At the r2SCAN+rVV10 level, tetragonal MnZrN [P4/mmm, tetragonal] shows a formation enthalpy of -1.31 eV/atom.
According to DFT (r2SCAN), Cu2ZnSnS4 [I-4] has a formation enthalpy of -0.58 eV/atom. When it is measured, the formation enthalpy is -468 kJ/mol (at 298 K, by reaction calorimetry from simple sulphides).
According to DFT (r2SCAN), trigonal Rh2PdH5 [P3m1, trigonal] has a formation enthalpy of -0.03 eV/atom.
At the DFT (r2SCAN) level, orthorhombic NbNi2 [Immm, orthorhombic] shows a formation enthalpy of -0.21 eV/atom.
According to r2SCAN+rVV10, tetragonal CaCu4P2 [P4_2/mnm, tetragonal] has a formation enthalpy of -0.52 eV/atom.
According to r2SCAN+rVV10, monoclinic Cs2(OH)Cl [P2_1/m, monoclinic] has a formation enthalpy of -1.79 eV/atom.
According to r2SCAN+D4, tetragonal Au6SeS2 [P4_2/nnm, tetragonal] has a formation enthalpy of -0.03 eV/atom.
According to DFT (r2SCAN), rhombohedral NaRuO3 [R-3, rhombohedral] has a formation enthalpy of -1.41 eV/atom.